First-principles data

Formula; Symmetry; System; Functional; Remark; Result; experimental value
tetragonal ordered Cs0.25K0.75H; I4/mmm, #139; ε_biax = +2.4% in the (001) plane; r2SCAN meta-GGA; -; V/N 26.6 Å³ per atom; -
cubic elemental silicon; Ia-3, #206; -; r2SCAN meta-GGA; -; "empirically predicted hardness H_V 11.67 GPa; v_L (polycrystal) 8.777 km s⁻¹; speed of sound (shear waves, polycrystal) 5.511 km s⁻¹; Debye temperature from elastic constants 685.1 K"; "Debye temperature 517 K (polycrystal, calorimetric, low-temperature heat capacity); Si (Fd-3m): microindentation hardness 1150 kgf/mm², or 11.28 GPa, transverse speed of sound 5.84 km/s (approximate); Si (cubic, Fd-3m): longitudinal speed of sound 9 km/s"
2H-stannic sulfide; -; +1.6% uniaxial deformation along [11-20]; r2SCAN+D3(BJ); -; V/N 23.1 Å³ per atom; -
tetragonal PdCuGa2; P4/mmm, #123; -; optB88-vdW; -; calculated energy band gap 0.00 eV; -
trigonal ZnGa2GeO6; P-3m1, #164; -; DFT-LDA; -; incompressibility 102 GPa; -
trigonal BaMgAsH; P3m1, #156; -; PET-OMat-S (machine-learned potential); -; "C44 31.07 GPa; polycrystalline Poisson's ratio ν (Hill average) 0.219; v_L (polycrystal) 3.979 km s⁻¹; speed of sound (shear waves, polycrystal) 2.386 km s⁻¹; Debye temperature from elastic constants 277.0 K"; -
cubic ordered Hf0.5Ti0.5Mn2; F-43m, #216; -; r2SCAN meta-GGA; doubtful; "N(E) within ~0.2 eV of E_F 0.790 states/eV per atom; spin polarization near the Fermi level 77.23 %; highest spin moment of any atom 1.738 μB"; -
hcp metallic silver; P63/mmc, #194; ε_biax = -2% in the (11-20) plane; r2SCAN meta-GGA; -; calculated energy band gap 0.00 eV; unstrained Ag (Fm-3m): band gap 0 eV (a metal, no gap)
fluorite-type Al2Cu; Fm-3m; -; DFT (PBEsol); without LO-TO splitting; highest-frequency Γ mode without LO–TO splitting 287 1/cm; -
NaTaO2; P63/mmc; -; MACE-MPA-0 (machine-learned potential); -; V/N 11.0 Å³ per atom; -
rhombohedral AlB3As4; R3m, #160; P = 16 GPa; MACE-MPA-0 (machine-learned potential); -; V/N 14.2 Å³ per atom; -
tetragonal CuInSn; P4/nmm, #129; -; r2SCAN meta-GGA; -; "N(E) within ~0.2 eV of E_F 0.384 states/eV per atom; isotropically averaged Drude plasma energy 7.253 eV; free-carrier plasma energy in the ab plane 7.388 eV; intraband plasma frequency ω_p (E ∥ c) 6.974 eV; ρ_0λ averaged over transport directions 10.64 10⁻¹⁶ Ω m²; in-plane ρ_0 × λ (⊥ c) 10.28 10⁻¹⁶ Ω m²"; -
Sr2Ca2Zn2P2BiSb; Cm; -; r2SCAN+SOC; -; calculated min. direct gap 0.308 eV; -
orthorhombic InSn2; Fmmm, #69; -; HSE06 hybrid DFT; -; "N(E) within ~0.2 eV of E_F 0.418 states/eV per atom; average band velocity magnitude at E_F 13.34 10⁵ m/s"; -
rhombohedral Sc2Pd3In2; R-3m, #166; -; HSE12s; -; calculated energy band gap 0.00 eV; -
hexagonal barium monoselenide; P63/mmc, #194; -; PET-OMat-S (machine-learned potential); -; "isotropic average of the lattice thermal conductivity tensor at room temperature 3.814 W/m·K; κ_L perpendicular to c at room temperature 3.588 W/m·K; c-axis lattice thermal conductivity at room temperature 4.265 W/m·K; orientation-averaged phonon thermal conductivity at room temperature for isotopically pure material 3.881 W/m·K"; -
ScTiAg4Al2; P4/mmm; -; DFT-LDA; -; N(E) within ~0.2 eV of E_F 0.349 states/eV per atom; -
orthorhombic SrAlGaS4; I222, #23; -; HSE06 hybrid DFT; -; V/N 23.8 Å³ per atom; -
tetragonal YScCu; P4/nmm, #129; -; r2SCAN meta-GGA; -; "cell length a 4.494 Å; lattice parameter c 6.737 Å; calculated density 4.819 g/cc; average nearest-neighbor distance ⟨d_NN⟩ 2.694 Å"; -
orthorhombic Si3Ni2; Immm, #71; in the unit cell of Al3Ni2; DFT (PBEsol); without LO-TO splitting; highest-frequency Γ mode without LO–TO splitting 275 1/cm; -
tetragonal LaSc2In3; P4/mmm, #123; -; DFT (PBEsol); without LO-TO splitting; highest-frequency Γ mode without LO–TO splitting 197 1/cm; -
Al8P5Sb3; Pm; +2.25% biaxial strain in the (010) plane; MACE-MPA-0+D3(BJ) (machine-learned potential); -; "total energy per atom referenced to zero strain 9.842 meV/atom; mean in-plane normal stress in the tension-positive convention 2.997 GPa"; -
tetragonal BaSr2Zn; P4mm, #99; -; HSE06 hybrid DFT; -; N(E) within ~0.2 eV of E_F 1.105 states/eV per atom; -
rhombohedral ThCdNAs; R-3m, #166; -1.5% uniaxial deformation along [11-20]; DFT (PBEsol); -; V/N 20.1 Å³ per atom; -